crystal & symmetry & system & method & remark & result & observed \\
\hline
alpha-titanium & P6$_3$/mmc, no. 194 & - & AM05 & - & basal-plane resistivity scaling figure of merit (ρ$_{0λ}$) 12.43 10⁻¹⁶ Ω m²; ρ × λ parallel to the c axis 9.774 10⁻¹⁶ Ω m² & - \\
double perovskite F$_6$InNaRb$_2$ & - & with the lattice vectors of Cs$_2$NaInF$_6$ & GGA-PBEsol & - & Poisson's ratio (Voigt–Reuss–Hill average) 0.245; speed of sound (longitudinal, polycrystalline) 3.547 km/s; v$_t$ (polycrystal) 2.061 km/s; Debye temperature derived from elastic moduli 262.5 K & - \\
tetragonal ordered In$_{0.5}$Sc$_{0.5}$N & P-4m2, no. 115 & - & PET-OMat-S (machine-learned potential) & without LO-TO splitting & highest phonon wavenumber at q = 0 (without LO–TO splitting) 567 cm⁻¹ & - \\
rock-salt scandium monoselenide & Fm-3m, no. 225 & - & GGA-PBEsol & - & length of lattice vector a 5.395 Å; crystal density 5.243 g/cm³; average nearest-neighbour interatomic distance 2.697 Å; shortest Se–neighbor distance in the first coordination shell 2.697 Å; longest Se bond length in the first coordination shell 2.697 Å & a = 5.398 Å (NaCl type, 298 K) \\
rock-salt silver(I) chloride & Fm-3m, no. 225 & - & PBE+D3(BJ) & - & atomic volume 21 Å^3/atom & volume 21.33 Å³/atom (diffraction) \\
zinc-blende boron arsenide & - & under biaxial strain of +2.4% in the (001) plane & GW (G0W0@PBE) & - & calculated E$_g$^dir 3.682 eV & unstrained BAs (zinc blende, F-43m): smallest direct gap 4.12 eV (300 K, spectroscopic ellipsometry) \\
platinum & - & shear strain of +1.2% between the [110] and [001] directions & r2SCAN meta-GGA & - & electrical resistivity at 300 K 10 uOhm cm & unstrained Pt (Fm-3m): resistivity 10.6 μΩ cm (bulk) \\
rhombohedral B$_6$Nb$_2$Ta & R-3m, no. 166 & - & PET-OMAD-S (machine-learned potential) & - & bulk modulus B$_0$ 258 GPa & - \\
HfZrCO & P3m1 & - & GGA-PBEsol & - & elastic stiffness c13 114.9 GPa; elastic stiffness c33 394.8 GPa; elastic stiffness c44 98.18 GPa; direction-averaged Drude plasma frequency 3.210 eV; unscreened plasma energy in the basal plane 2.715 eV; Drude plasma energy ħω_p along the c axis 4.021 eV & - \\
WIrGe2 & Fm-3m & - & r2SCAN meta-GGA & without LO-TO splitting & highest phonon wavenumber at q = 0 (without LO–TO splitting) 206 cm⁻¹ & - \\
hexagonal tungsten carbide & P-6m2, no. 187 & under biaxial strain of +0.75% in the (10-10) plane & GGA-PBEsol & - & unit-cell edge length c 2.850 Å; crystal density 15.64 g/cm³; average nearest-neighbour interatomic distance 2.195 Å; shortest C–neighbor distance in the first coordination shell 2.195 Å; longest C bond length in the first coordination shell 2.202 Å; ε$_{zz}$ (z normal to the (10-10) plane) -0.460 % & unstrained WC (hexagonal, P-6m2): a = 2.903, c = 2.833 Å; unstrained WC (simple hexagonal, P-6m2): density 15.7 g/cm³ \\
α-gallium trifluoride & - & - & PET-OMAD-S (machine-learned potential) & - & directionally averaged lattice thermal conductivity κ$_L$ at 300 K 8.660 W/(m·K); κ$_{lat}$ ⊥ c at 300 K 7.462 W/(m·K); c-axis lattice thermal conductivity at 300 K 11.05 W/(m·K); direction-averaged lattice contribution to the thermal conductivity at 300 K with every element isotopically pure 8.681 W/(m·K) & - \\